{"formula": "K2MgCoH6", "sg": "P-3m1", "case": "at 2.5 GPa", "xc": "r2SCAN+rVV10", "cell volume per atom [Å³ per atom]": 12.4}
{"formula": "V5W2", "sg": "I4/mmm", "xc": "r2SCAN meta-GGA", "cell volume per atom [Å³ per atom]": 14.1}
{"formula": "AlSF", "sg": "Amm2", "xc": "HSE06+D3", "remark": "doubtful: two programs disagree under rev-vdW-DF2", "length of lattice vector b [angstrom]": 5.883}
{"formula": "LaTaO4 (lanthanum tantalate)", "sg": "Pbca", "xc": "DFT (PBEsol)", "ΔHf [eV per atom]": -3.28}
{"formula": "ordered Pb2SnS1.5Se1.5", "sg": "Cm", "xc": "HSE06 hybrid DFT", "calculated band gap [eV]": 0.59}
{"formula": "Fe2Rh3Pt2", "sg": "C2/m", "xc": "r2SCAN meta-GGA", "remark": "not the ground state", "near-Fermi-level density of states (DOS, window half-width ≈ 0.2 eV) [states/eV per atom]": 0.885, "spin polarization around the Fermi energy [%]": -2.90, "highest spin magnetic moment among all atomic sites [μB]": 3.443}
{"formula": "BaNi3", "sg": "R-3m", "case": "-3% isotropic strain within the (0001) plane", "xc": "DFT (PBEsol)", "cell volume per atom [Å³ per atom]": 17.8}
{"formula": "Ti2ZnGa3", "sg": "Cmmm", "case": "-1% uniaxial strain parallel to [100]", "xc": "MACE-MPA-0 (machine-learned potential)", "ΔE vs. the undeformed cell [meV/atom]": 0.612, "longitudinal stress in uniaxial tension (+) or compression (−) [GPa]": -1.263}
{"formula": "Lu2Ir5B4", "sg": "Fmmm", "xc": "PET-OMat-S (machine-learned potential)", "cell volume per atom [Å³ per atom]": 13.7}
{"formula": "Ni5Cu2Au2", "sg": "Immm", "case": "-1% biaxial strain in the (001) plane", "xc": "DFT (PBEsol)", "near-Fermi-level density of states (DOS, window half-width ≈ 0.2 eV) [states/eV per atom]": 1.347, "spin polarization around the Fermi energy [%]": -58.70, "highest spin magnetic moment among all atomic sites [μB]": 0.376, "ΔE vs. the undeformed cell [meV/atom]": 2.444, "mean in-plane stress σ∥ (positive = tensile) [GPa]": -3.145}
{"formula": "NaNbS2", "sg": "P-6m2", "xc": "r2SCAN meta-GGA", "K0 [GPa]": 83}
{"formula": "Rh2Pt7", "sg": "Fmmm", "xc": "DFT (PBEsol)", "cell volume per atom [Å³ per atom]": 14.7}
{"formula": "Li2UO4 (lithium uranate)", "sg": "Cmmm", "xc": "r2SCAN+D3(BJ)", "cell volume per atom [Å³ per atom]": 12.4, "measured": "Li2UO4 (Pnma): volume = 11.73 Å³/atom (diffraction)"}
{"formula": "MgTi3Fe4", "sg": "R-3m", "xc": "rMS-RPBEl", "remark": "doubtful", "near-Fermi-level density of states (DOS, window half-width ≈ 0.2 eV) [states/eV per atom]": 0.917, "spin polarization around the Fermi energy [%]": -27.15, "highest spin magnetic moment among all atomic sites [μB]": 1.914}
{"formula": "Ba2MgS2Br2", "sg": "I4/mmm", "case": "+1.2% biaxial strain in the (001) plane", "xc": "SevenNet-0 (machine-learned potential)", "cell volume per atom [Å³ per atom]": 31.1}
{"formula": "ScAl3N4", "sg": "Amm2", "case": "Amm2 order", "xc": "HSE06 hybrid DFT", "cell volume per atom [Å³ per atom]": 11.4}
{"formula": "LiVPtZn", "sg": "F-43m", "case": "lattice parameters set to LiNbPtZn values", "xc": "PET-OMat-S (machine-learned potential)", "G_VRH [GPa]": 40.91, "modulus of elasticity (Hill average) [GPa]": 104.8, "C11 [GPa]": 110.9, "C12 [GPa]": 64.20, "C44 [GPa]": 59.55, "Poisson's ratio from the Hill-averaged bulk and shear moduli": 0.281}
{"formula": "GaBP2", "sg": "P-4m2", "xc": "MACE-MPA-0 (machine-learned potential)", "cell volume per atom [Å³ per atom]": 15.6}
{"formula": "Hf4CrN4", "sg": "I4/m", "xc": "BEEF-vdW", "cell volume per atom [Å³ per atom]": 12.1}
{"formula": "C6H4INO", "sg": "P2_1", "xc": "r2SCAN+D3(BJ)", "remark": "doubtful", "hole effective mass (harmonic mean over directions) [m_e]": 4.857}
{"formula": "CdZr3S", "sg": "Cmcm", "xc": "DFT-LDA", "calculated band gap [eV]": 0.00}
{"formula": "Fe14CoNi", "sg": "I4/mmm", "xc": "DFT (PBEsol)", "near-Fermi-level density of states (DOS, window half-width ≈ 0.4 eV) [states/eV per atom]": 0.937, "spin polarization around the Fermi energy [%]": 5.45, "highest spin magnetic moment among all atomic sites [μB]": 2.413}
{"formula": "ordered W0.5Mo0.5Co4Al", "sg": "P3m1", "xc": "DFT (PBEsol)", "near-Fermi-level density of states (DOS, window half-width ≈ 0.4 eV) [states/eV per atom]": 1.365, "spin polarization around the Fermi energy [%]": -4.66, "highest spin magnetic moment among all atomic sites [μB]": 0.544}
{"formula": "WCo2Zn", "sg": "P4/mmm", "case": "-1.6% isotropic strain within the (001) plane", "xc": "HSE06 hybrid DFT", "calculated band gap [eV]": 0.00}
{"formula": "stannite-type copper zinc germanium sulfide", "case": "+3% shear, axes [001] and [100]", "xc": "SOGGA", "photon energy at which the absorption coefficient reaches 10 μm⁻¹ [eV]": 1.573, "reflectivity R(λ = 589 nm) [%]": 27.15, "n(589 nm)": 3.002, "extinction coefficient at 589 nm": 0.683, "n(193 nm)": 2.455, "extinction coefficient at 193 nm": 1.986, "measured": "unstrained Cu2ZnGeS4 (I-4): refractive index = 2.65 (at 886 nm, variable-angle spectroscopic ellipsometry)"}
{"formula": "ZrPdCuIn", "sg": "P4/nmm", "xc": "PET-OMAD-S (machine-learned potential)", "cell volume per atom [Å³ per atom]": 16.7}
{"formula": "NaB6C", "sg": "Amm2", "case": "+2% isotropic strain within the (001) plane", "xc": "HSE06 hybrid DFT", "first-shell B bond distance (max.) [angstrom]": 1.930, "ε⊥ (normal to the (001) plane) [%]": -0.501}
{"formula": "Y2CoNi3Si4", "sg": "P-4m2", "xc": "r2SCAN meta-GGA", "remark": "doubtful: it includes the strain energy of another functional's geometry", "ΔHf [eV per atom]": -0.85}
{"formula": "Sc2Ag2Cu2InGa", "sg": "P-4m2", "xc": "r2SCAN meta-GGA", "K0 [GPa]": 105}
{"formula": "TiCoPtAl", "sg": "Pmma", "case": "+1.5% [010] uniaxial strain, lateral dimensions fixed", "xc": "DFT (PBEsol)", "near-Fermi-level density of states (DOS, window half-width ≈ 0.2 eV) [states/eV per atom]": 0.697, "ΔE vs. the undeformed cell [meV/atom]": 2.257, "longitudinal stress in uniaxial tension (+) or compression (−) [GPa]": 3.582}
{"formula": "C18H4F4N4S4", "sg": "P-1", "case": "at p = 2 GPa", "xc": "rVV10", "remark": "doubtful: the cell isn't fully relaxed", "cell volume per atom [Å³ per atom]": 10.9, "measured": "C18H4F4N4S4 (P-1) at ambient pressure: volume = 12.15 Å³/atom (93 K, diffraction)"}
{"formula": "C8H4Cl2N2", "sg": "C2/c", "case": "at 2 GPa", "xc": "r2SCAN+D3(BJ)", "electron band mass [m_e]": 2.92}